Computed values

TPSSh gives HfZrCl4 (Pm) a theoretical band-gap energy of 1.38 eV.

DFT (PBEsol) predicts that Cs3HF2 (P-3m1) has a theoretical band-gap energy of 3.08 eV.

DD-r²SCANH predicts that ordered Cd0.5Zn0.5S0.75Se0.25 (R3m) has a theoretical band-gap energy of 2.67 eV.

In the lab, AlAgS2 (I-42d) at ambient pressure shows a band gap of 3.13 eV (single crystal, room-temperature gap). r²SCANh predicts that AlAgS2 (P-4m2) (at 1.5 GPa) has a theoretical band-gap energy of 2.83 eV.

r2SCAN meta-GGA predicts that Bi2ScNaO6 (R3) (ε_biax = +3% in the (0001) plane, all other strains zero) has a theoretical band-gap energy of 0.91 eV.

HSE06 hybrid DFT predicts that AuAgF6 (P312) has a theoretical band-gap energy of 1.48 eV.

HISS gives CrGeF6 (P-1) (on the lattice of CuGeF6) a theoretical band-gap energy of 4.94 eV.

When unstrained Li2O (Fm-3m) is measured, the band gap is 8.0 eV (single crystal). HSE06 hybrid DFT predicts that Li2O (P42/mnm) (biaxially strained by +2% in the (001) plane) has a theoretical band-gap energy of 4.88 eV.

HSE06 hybrid DFT gives Pb3Ge5 (R3m) (with the lattice vectors of Sn3Ge5) a theoretical band-gap energy of 0.00 eV.

HSE06 hybrid DFT gives AlLiI4 (I-4) a theoretical band-gap energy of 4.83 eV.

HSE06 hybrid DFT predicts that Pd2SrSiAs (I4mm) has a theoretical band-gap energy of 0.00 eV.

HSE06 hybrid DFT predicts that Al4IrNi2Co (Pmmm) has a theoretical band-gap energy of 0.00 eV.